Computed values

formula; space group; system; measured; functional; remark; result
hexagonal KCaCO3F(11-20); P-6m2; 5.2 Å thick layer; -; vdW-DF2; doubtful: it includes the strain energy of another functional's geometry; specific surface energy 0.62 J/m^2
tetragonal Ca2ZrRuO6 (calcium zirconium ruthenium oxide); I4/m; -; -; PBEsol; -; average volume per atom 12.1 Å3/atom
monoclinic ordered Na0.5Li0.5VO3; C2/c; -; -; WC; doubtful: it includes the strain energy of another functional's geometry; energy relative to the composition-weighted average of NaVO3 and LiVO3 in their C2/c forms -5.017 meV/atom
Ta2WMo; Immm; (010) surface, 6.9 Å film; -; PBEsol; -; electronic DOS in a window of about ±0.2 eV centered on the Fermi energy 0.906 states/eV per atom
trigonal Mg4AsCl5; P31m; Te_Cl center (site 2 of 2), 1 of 15 replaced; -; PBEsol; -; "total spin magnetic moment of the cell 0.999 μB; largest atomic spin magnetic moment 0.420 μB"
TiSn2S6 (titanium tin sulfide); -; nanosheet; -; WC; -; E_vac − E_CBM 5.84 eV
NbW3Se8; Pmm2; P substituting for Se (site 1 of 4), 6.25% P; -; rev-vdW-DF2; -; electronic DOS in a window of about ±0.4 eV centered on the Fermi energy 0.444 states/eV per atom
MnPdGe; P-62m; (10-10) surface, 10.0 Å film; -; PBE; -; vacuum work function 4.46 eV
monoclinic Ta2PdS6 (tantalum palladium sulfide); C2/m; nanosheet, N = 2 layers; -; rev-vdW-DF2; -; electronic DOS in a window of about ±0.2 eV centered on the Fermi energy 0.137 states/eV per atom
SrAs; P-62m; (10-10) surface, 14.3 Å film; -; PBEsol; -; specific surface energy 0.88 J/m^2
monoclinic LiAgF4 (lithium silver fluoride); P21/c; (001) facet, 4.0 Å thick layer; -; HSE06@PBE; -; computed minimum direct band gap 3.753 eV
beta-Si3N4; P63/m; (0001) surface, 5.9 Å film; Si3N4 (phase not stated): mean surface energy = 1.8 J/m² (powder, clean, not oxidised); PET-OMat-S+D3(BJ) (machine-learned potential); -; specific surface energy 3.00 J/m^2
thorite (thorium silicate); -; (100) facet, 10.7 Å thick layer; -; PBEsol; -; ionisation energy 6.92 eV
L10 CoPt(110); P4/mmm; 11.3 Å thick layer; -; PBE; -; magnetization M 1.14 μB per atom
tetragonal Sr2TiNbO6 (strontium titanium niobium oxide); P4/mmm; neutral v_O center (next to 2 Nb), vs. pure elements, 30 atoms/cell; -; LDA; -; E_f 6.71 eV
WGeSi; -; (100)-oriented slab, around 8 angstroms thick, outermost germanium swapped out for titanium; -; PBEsol; -; vacuum work function 4.22 eV
InTe; C2/m; -; InTe (Fm-3m): volume = 29.22 Å³/atom (diffraction); PBEsol; -; average volume per atom 30.5 Å3/atom
HfZrN2; R-3m; -; -; r2SCAN; -; electronic DOS in a window of about ±0.4 eV centered on the Fermi energy 0.307 states/eV per atom
orthorhombic Al4NAs2Sb; Pmm2; -; -; PBEsol; -; average volume per atom 20.1 Å3/atom
monoclinic ordered NiGe0.5Si0.5(010); P21/m; 6.8 Å thick layer; -; PBE; -; vacuum work function 4.62 eV
W2MoSi6; C2/m; (100) surface, 11.8 Å film; -; PBE; -; electronic DOS in a window of about ±0.2 eV centered on the Fermi energy 0.351 states/eV per atom
monoclinic ZrNF (zirconium nitride fluoride); P21/c; -; -; PBEsol; -; average volume per atom 12.5 Å3/atom
rhombohedral ordered Ga0.4Al0.6As(11-20); R3m; 8.1 Å thick layer; -; HSE06; -; E_vac − E_CBM 3.87 eV
rutile tin dioxide(001); P42/mnm; 9.7 Å thick layer; SnO2 (P42/mnm): electron affinity = 4.8 eV; PBE+D3(BJ); -; E_vac − E_CBM 5.97 eV